Calculated properties

We ran r2SCANh on SeO<sub>2</sub> (space group P1) and found that its calculated band gap is 4.51 eV. When Al<sub>2</sub>GaPAs<sub>2</sub> (space group Imm2) is calculated with rev-vdW-DF2, the hole mass (harmonic mean over directions) is 0.239 m_e. When Fe2Pt2Ni3 (space group Cmmm) (+1% uniaxial strain along [100], other dimensions held) is calculated with PBEsol+DMFT, the largest lasting moment of a d shell in the paramagnet is 2.250 μB and the largest instantaneous moment of a d shell is 2.610 μB. When MgHfO<sub>3</sub> (space group R-3) is calculated with HSE06 (remark: doubtful: it includes the strain energy of another functional's geometry), the formation energy is -3.34 eV/atom. When VO<sub>2</sub> (space group Fmm2) (on the lattice of TaO2) is calculated with SOGGA, the magnetic moment is 0.20 μB/atom. When InAlPSb (space group P3m1) is calculated with PBE0-1/3, the calculated band gap is 1.96 eV. We ran WC on HoSH (space group P-6m2) and found that its magnetic moment is 1.33 μB/atom. When V<sub>6</sub>WFe (space group Amm2) (+1% biaxial strain in the (001) plane, other dimensions held) is calculated with HSE06, the density of states within about 0.2 eV of the Fermi level is 0.718 states/eV per atom, the energy relative to the unstrained cell is 3.856 meV/atom and the mean in-plane stress, positive in tension is 4.617 GPa. When β-SnS (+2% biaxial strain in the (001) plane) is calculated with HSE06, the calculated smallest direct gap is 1.243 eV, the energy relative to the unstrained cell is 3.208 meV/atom and the mean in-plane stress, positive in tension is 0.971 GPa. As measured, unstrained SnS (alpha-SnS, orthorhombic Pnma) has a smallest direct gap of 1.39 eV (single crystal, 27 K, spectroscopic ellipsometry). We ran r2SCAN on SbNO (space group I2<sub>1</sub>2<sub>1</sub>2<sub>1</sub>) (-3% uniaxial strain along [001]) and found that its electron effective mass is 0.44 m_e. When GaAsO<sub>4</sub> (space group P2<sub>1</sub>/c) is calculated with r2SCAN, the electron effective mass is 0.28 m_e. We ran rVV10 on IrMn (space group P4/mmm) (+3.6% shear strain between [110] and [001]) and found that its magnetic moment is 0.00 μB/atom. We ran r2SCAN on FePtNi4 (space group Cmmm) (+3% biaxial strain in the (100) plane) and found that its lattice constant a is 3.489 Å, its lattice constant b is 10.99 Å, its lattice constant c is 3.742 Å, its density is 11.24 g/cm³, its mean distance to the nearest neighbour is 2.494 Å and its shortest distance from Ni to its first shell of neighbours is 2.425 Å. We ran HSE06+D3 on CS<sub>2</sub> (space group Pbcn) (remark: doubtful) and found that its electron effective mass is 1.52 m_e. We ran PBEsol on HfPt<sub>8</sub> (space group I4/mmm) and found that its formation energy is -0.54 eV/atom. When V<sub>5</sub>Ga<sub>2</sub>C<sub>3</sub> (space group R-3m) is calculated with PBEsol, the formation energy is -0.60 eV/atom.